Calculated properties

Task: estimate the DFT-r2SCAN result for Sc5TiCu6 [Immm].
Answer: wavelength of the dip in reflectivity 490 nm and reflectivity at the dip 33 %

Task: estimate the r²SCAN+rVV10 result for PdN2O2 [R-3m].
Answer: per-atom electron population of the occupied Pd(4d) states 7.9, normalized first moment of the occupied Pd 4d projected density of states about the VBM -3.71 eV, per-atom electron population of the occupied N(2p) states 3.0, normalized first moment of the occupied N 2p projected density of states about the VBM -4.84 eV, per-atom electron population of the occupied O(2p) states 4.7 and normalized first moment of the occupied O 2p projected density of states about the VBM -3.33 eV

Q: What does DFT-r2SCAN give for MgZnSeS [R3m]?
A: The C$_{11}$ is 103 GPa, the C$_{12}$ is 45.8 GPa, the C$_{13}$ is 37.7 GPa, the C$_{33}$ is 108 GPa, the C$_{44}$ is 19.5 GPa and the C$_{14}$ is -9.0 GPa.

Task: estimate the r²SCAN+U result for MgPuO$_{4}$ [P2$_{1}$/c].
Answer: formation energy from the elements -2.7 eV/atom

Q: What does DFT-r2SCAN give for MnCo$_{3}$B$_{4}$ [Pm]?
A: The plasma frequency is 2.38 eV, the root mean square (RMS) electron velocity on the Fermi surface is 1.96 ×10⁵ m/s, the product of resistivity and mean free path is 18.5 ×10⁻¹⁶ Ω m², the minimum unscreened plasma frequency is 2.11 eV, the largest principal plasma frequency is 2.55 eV and the ρλ product along the best axis is 16.8 ×10⁻¹⁶ Ω m².

Task: estimate the r²SCAN+rVV10 result for the 119Sn Mössbauer spectrum of SnSb$_{3}$As [Cc].
Answer: Sn Mössbauer isomer shift with respect to CaSnO$_{3}$ or SnO$_{2}$ 2.12 mm/s, quadrupole splitting (QS) at the Sn site 0.29 mm/s, main component V$_{zz}$ of the EFG tensor at Sn -3.50 ×10²¹ V/m² and asymmetry parameter η of the Sn EFG tensor 0.25

Task: estimate the r²SCAN+rVV10 result for CuInSe$_{2}$ [P$\bar{4}$m2].
Answer: K/G 2.85, longitudinal sound velocity 4.07 km/s, transverse acoustic velocity 1.99 km/s, average elastic wave velocity v$_{m}$ 2.23 km/s, T$_{D}$ 230 K and κ$_{L}$,min 0.54 W/(m K)
When CuInSe2 (I-42d) is measured, the mean speed of sound is 2.338 km/s and the Debye temperature is 222 K (calorimetric, low-temperature heat capacity). When CuInSe2 (diamond-like, I-42d) is measured, the longitudinal speed of sound is 3.77 km/s (literature experiment) and the transverse speed of sound is 2.1 km/s (literature experiment).

Q: What does DFT-r2SCAN give for Sc2C [R-3m]?
A: The minimum Sc–C interatomic distance is 2.28 Å.

Task: estimate the r²SCAN + spin-orbit coupling result for marcasite-type OsP2 [Pnnm].
Answer: spin-orbit-induced spin splitting in the valence band 0.00 meV, valence-band spin-splitting coefficient α 0.00 eV Å, energy separation of the spin-split conduction bands 0.00 meV and spin-splitting parameter α of the conduction band 0.00 eV Å

Q: What does DFT-HSE06 give for Rb$_{3}$SrPu$_{2}$O$_{9}$ [Cm]?
A: The calculated band gap is 2.4 eV.

Q: What does DFT-r2SCAN give for YNb$_{2}$O$_{5}$N [P1]?
A: The average atomic basin volume of yttrium from Bader analysis is 12.1 Å^3, the average atomic basin volume of niobium from Bader analysis is 9.5 Å^3, the average atomic basin volume of oxygen from Bader analysis is 13.0 Å^3 and the average atomic basin volume of nitrogen from Bader analysis is 14.2 Å^3.

Q: What does DFT-r2SCAN give for Sr4PdGa3 [Pmm2]?
A: The optical absorption per unit volume of a small spherical particle in water between 400 and 700 nm is 28 μm²/μm³ and the optical absorption per unit volume of a small spherical particle in water between 700 and 1350 nm is 8.2 μm²/μm³.